DFT results

DFT (r2SCAN) gives O6 Ra1 Re2 (Cmmm) a N(EF) with SOC of 0.33 per eV per atom.

r2SCAN+U predicts that Cl8 Li1 Na2 Np1 (P2/m) has an avg. Bader vol. (Na) of 9.8 Å3, an avg. Bader vol. (Li) of 4.2 Å3, an avg. Bader vol. (Np) of 17.1 Å3 and an avg. Bader vol. (Cl) of 35.1 Å3.

r2SCAN+rVV10 gives Br6 Ga2 Th1 (Pnnm) a Ga 4s electron count per atom (filled states) of 1.9, a barycentre of the filled part of the Ga 4s band referenced to the valence band edge Ev of -3.18 eV, a Ga 4p electron count per atom (filled states) of 0.9, a Th 6d electron count per atom (filled states) of 2.1, a Th 5f electron count per atom (filled states) of 0.6 and a barycentre of the filled part of the Th 5f band referenced to the valence band edge Ev of -2.16 eV.

As measured, BiTeI (P3m1) has a density of 6.91 g/cm³ (experimental density) and a formation enthalpy of -82.58 kJ/mol, or -0.2853 eV/atom (298 K, EMF data of Aliev and Babanly 2008). r2SCAN+rVV10 predicts that BiTeI (P63mc) has an energy above the convex hull of 0.0 meV per atom, a cohesive energy per atom of 2.58 eV/atom, a mass density of 6.67 g/cm³ and a formation energy E_f calculated with spin–orbit coupling (SOC) of -0.334 eV/atom.

r2SCAN shifted to the HSE06 gap predicts that Ag1 Cr2 K3 O8 (P-3m1) has a long-wavelength refractive index of 2.00, a high-frequency dielectric constant of 3.99, a refractive index at 589 nm of 2.08, a long-wavelength refractive-index anisotropy of 0.009, a birefringence at 589 nm of 0.002 and an Abbe number of 15.

hybrid DFT (HSE06) predicts that Al3 Ir1 (P42/mnm) has a theoretical band gap with SOC of 0.00 eV.

r2SCAN with spin–orbit coupling predicts that LiAgPtF6 (P-31c) has a r2SCAN band gap with spin-orbit coupling of 2.08 eV.

DFT (r2SCAN) predicts that La1 Pd1 Sr1 (C2/m) has an atomic volume of 33.9 Å³/atom.

r2SCAN+rVV10 predicts that O1 P3 Sr3 Ta1 (Pnma) has a c-axis hole effective mass of 0.73 m₀, a hole eff. mass (a direction) of 0.89 m₀ and a hole mass along the b-axis of 3.9 m₀.

r2SCAN+U gives tetragonal spinel manganese orthotitanate a stiffness coefficient c11 of 243 GPa, a stiffness coefficient c12 of 101 GPa, a stiffness coefficient c13 of 131 GPa, a stiffness coefficient c33 of 192 GPa, a stiffness coefficient c44 of 73.9 GPa and a stiffness coefficient c66 of 37.8 GPa.

DFT (r2SCAN) predicts that Li6 N6 U2 Zr1 (P-31m) has a N 2p electron count per atom (filled states) of 4.2 and an occupied N 2p band centre relative to EF of -4.14 eV.

DFT (r2SCAN) gives Au1 Ti1 Zn1 (P63/mmc) an Au–Zn nearest-neighbor distance of 2.56 Å and a dNN(Ti–Ti) of 2.79 Å.